Simulation summary

Q: What does optB86b-vdW give for L11 PtCo (R-3m) (remark: not the ground state)?
A: The net moment is 0.00 μB per atom.
Measurements on PtCo (P4/mmm) find a net moment of 1.2 μB/atom.

Task: estimate the MACE-MPA-0 (machine-learned potential) result for wurtzite mercury(II) selenide.
Answer: energy of formation -0.21 eV per atom
As measured, HgSe (F-43m) has a formation enthalpy of -10.4 kcal/mol, or -0.225 eV/atom (298 K).

Task: estimate the DFT (PBE) result for GeSiCSn (Pmm2).
Answer: energy of formation 0.43 eV per atom

Q: What does DFT (PBE) give for Ca$_2$TiSnO$_6$ (R3m)?
A: The energy of formation is -2.55 eV per atom.

Q: What does DFT (r2SCAN) give for AuCu3-type YSn$_3$?
A: The volume is 25.9 Å³ per atom.

Task: estimate the PBE+U result for NaFeAlF$_6$ (Imma).
Answer: volume 14.1 Å³ per atom

Task: estimate the HSE03 result for GaAl$_2$N$_3$ (Cm) (ordered Cm structure with 44% unlike-atom pairs).
Answer: calculated band gap 4.23 eV
As measured, GaAl2N3 (alloy, P63mc) has a band gap of 4.87 eV (film, optical transmittance and reflectance).

Q: What does r2SCAN+rVV10 give for SiGe$_5$N$_8$ (Pm) (remark: doubtful: it includes the strain energy of another functional's geometry)?
A: The energy of formation is -0.41 eV per atom.

Task: estimate the PBEsol+D3(BJ) result for AlB$_3$Sb$_2$P$_2$ (Pmm2) (remark: doubtful: it includes the strain energy of another functional's geometry).
Answer: energy of formation 0.74 eV per atom

Q: What does DFT (PBE) give for LaOH (Fddd) (at 9 GPa)?
A: The mean electron mass is 0.53 electron masses.

Q: What does revPBE give for CdI2-type palladium ditelluride (at 4 GPa)?
A: The density of states within about 0.2 eV of the Fermi level is 0.475 states/eV per atom and the mean Fermi velocity is 6.897 10⁵ m/s.

Q: What does SevenNet-0 (machine-learned potential) give for MgZnAsF (P3m1) (at 2 GPa) (remark: without LO-TO splitting)?
A: The top optical phonon is 290 cm⁻¹.

Q: What does DFT (r2SCAN) give for Sc2Al3B3N8 (Pm)?
A: The volume is 9.5 Å³ per atom.

Q: What does PET-OMat-S (machine-learned potential) give for In$_2$AlAsSb$_2$ (P3m1)?
A: The volume is 32.1 Å³ per atom.

Q: What does DFT-LDA give for ZnZrO$_2$Se (P4/mmm)?
A: The volume is 17.4 Å³ per atom.

Task: estimate the DFT (PBE) result for TiTaSi$_4$ (F222).
Answer: volume 14.4 Å³ per atom